Calculated properties

| Formula | Symmetry | System | Theory | Remark | Result | observed |
|---|---|---|---|---|---|---|
| cubic SrMoO3 | Pm-3m, No. 221 | - | PBEsol+DMFT | - | largest lasting moment of a d shell in the paramagnet 0.521 μB; largest instantaneous moment of a d shell 1.769 μB; mass enhancement of the quasiparticles 1.535 | - |
| Ba2MgMoO6 | P4/mmm | P4/mmm order with 67% unlike pairs | MN12-SX | - | calculated band gap 2.1 eV | Ba2MgMoO6 (Fm-3m): band gap 2.7 eV (powder, diffuse reflectance) |
| PbLiSeF | P4/nmm, No. 129 | - | r2SCAN-L | - | energy of formation -1.6 eV/atom | - |
| Ga2SeTe2 | Imm2, No. 44 | - | PET-OMAD-S+D3(BJ) (machine-learned potential) | - | lowest optical phonon at the zone centre (negative if imaginary) 50.17 cm⁻¹ | - |
| CsPbSiO3F | P-6m2, No. 187 | - | PBEsol | - | energy of formation -2.0 eV/atom | - |
| Nb3Co2Mo2 | R-3m, No. 166 | - | HISS | - | volume 16 Å³/atom | - |
| Ca2HFBr2 | P-4m2, No. 115 | - | PBEsol | doubtful: it relaxed to a cell whose proportions differ from the given one's by over 8% | lowest optical phonon at the zone centre (negative if imaginary) 76.74 cm⁻¹; mean electronic relative permittivity 3.673; long-wavelength refractive index (mean over directions) 1.916; birefringence (extraordinary less ordinary index) -0.042 | - |
| PbCd3SeTe3 | Pmm2, No. 25 | - | HSE06 | - | calculated band gap 1.7 eV | - |
| RuO4 | C2/c, No. 15 | +2% biaxial strain parallel to (001) | GW (G₀W₀@PBEsol) | - | calculated smallest direct gap 4.929 eV | - |
| Mg2AlSi2 | Immm, No. 71 | under uniaxial strain of -1.6% in the [010] direction | PBEsol | - | density of states within about 0.2 eV of the Fermi level 0.347 states/eV per atom; energy relative to the unstrained cell 2.590 meV/atom; uniaxial stress, positive in tension -2.930 GPa | - |
| beta-Mg2V2O7 | - | - | r2SCAN+rVV10 | - | calculated smallest direct gap 3.100 eV | - |
| ordered In2Se0.5S0.5 | Amm2, No. 38 | - | HSE06 | - | volume 26 Å³/atom | - |
| C30H12O4 | P-1, No. 2 | 4 GPa | HSE06+D3 | - | calculated smallest direct gap 1.897 eV; hole mass (harmonic mean over directions) 1.189 m_e | C30H12O4 (P-1): optical gap 2.2 eV (film, UV-vis absorption onset) |
| Ba2ZnMoO6 | Fm-3m | - | HSE06+BSE | - | binding energy of the lowest direct exciton 1.062 eV; energy of the lowest bright exciton 3.214 eV; refractive index at 589 nm with excitons 2.291 | - |
| Y2Pt3PdSn2 | P3m1, No. 156 | - | r2SCAN | - | density of states within about 0.2 eV of the Fermi level 0.419 states/eV per atom; shear modulus (Hill average) 53.81 GPa; Young's modulus (Hill average) 142.4 GPa; elastic constant C11 224.9 GPa; elastic constant C12 116.9 GPa; elastic constant C13 87.39 GPa | - |
| AuGaCl4 | I-4, No. 82 | - | PBEsol+U | doubtful | hole mass (harmonic mean over directions) 4.561 m_e | - |
| Hf3Co2Li3 | P-62m, No. 189 | in the unit cell of Hf3Co2Cu3 | r2SCAN | - | density of states within about 0.2 eV of the Fermi level 0.685 states/eV per atom | - |
| Al2Pt3Cu2 | R3m | - | EAM (force field) | doubtful: it relaxed to a cell whose proportions differ from the given one's by over 8% | elastic constant C44 39.13 GPa; Poisson's ratio (Hill average) 0.367; longitudinal speed of sound in a polycrystal 4.113 km/s; transverse speed of sound in a polycrystal 1.884 km/s; elastic Debye temperature 260.1 K | - |
| FeTi2Ga2 | P4/mbm, No. 127 | +3% biaxial strain parallel to (001) | LDA | - | net moment 0.2 μB/atom | - |
| CuAsSe4 | C2/m | - | r2SCAN+D4 | - | calculated band gap 0.0 eV | - |
| Mg2Y3Sn | P-3m1, No. 164 | - | LDA | - | density of states within about 0.2 eV of the Fermi level 0.778 states/eV per atom | - |
| Pb7Si | P-4m2, No. 115 | - | LAK | doubtful | density of states within about 0.2 eV of the Fermi level 0.297 states/eV per atom | - |
| SeOH2 | Pca2_1, No. 29 | - | r2SCAN+D3(BJ) | - | volume 12 Å³/atom | - |
| CoMn | P4/mmm, No. 123 | in the unit cell of IrMn | PBEsol | - | mean distance to the nearest neighbour 2.594 Å; mean distance from the Co site to its 12 nearest neighbours 2.616 Å | - |
| Ag2TiBr6 | R-3, No. 148 | - | r2SCAN+rVV10 | - | energy of formation -1.1 eV/atom | - |
| Mn3Sn | Pm-3n, No. 223 | - | r2SCAN | not the ground state | elastic constant C44 42.71 GPa; largest spin moment on one atom 3.829 μB; Poisson's ratio (Hill average) 0.250; longitudinal speed of sound in a polycrystal 4.806 km/s; transverse speed of sound in a polycrystal 2.775 km/s; elastic Debye temperature 357.7 K | Mn3Sn (P63/mmc): ordered moment 2.54 μB (single crystal, for Mn, single-crystal neutron diffraction at 300 K) |
| HfFe5 | F-43m, No. 216 | (001)-plane biaxial strain: +2%, cell clamped out of plane | LDA | - | density of states within about 0.2 eV of the Fermi level 1.090 states/eV per atom; spin polarisation near the Fermi level -25.92 %; largest spin moment on one atom 2.745 μB; magnetocrystalline anisotropy (positive for an easy axis) -0.010 meV/atom; magnetocrystalline anisotropy per volume (positive for an easy axis) -0.134 MJ/m³; orbital moment of the most magnetic element 0.065 μB | - |
| B1 ZnO | - | under uniaxial strain of -1% in the [111] direction | r2SCAN | - | energy relative to the unstrained cell 0.741 meV/atom; uniaxial stress, positive in tension -2.441 GPa | - |
| TiFe4Ir | F-43m, No. 216 | parallel spin alignment | r2SCAN+SOC | - | net moment 1.6 μB/atom | - |
| C5RuSe5 | C2/c | - | r2SCAN+rVV10 | - | mean electron mass 2.87 m_e | - |
| HfCuIn | P-62m | +0.5% biaxial strain in the (0001) plane | WC | - | density of states within about 0.2 eV of the Fermi level 0.351 states/eV per atom | - |
| kesterite-type Cu2HgSnSe4 | - | - | optB86b-vdW | - | calculated band gap 0.0 eV | Cu2HgSnSe4 (tetragonal, I-42m): band gap 0.17 eV |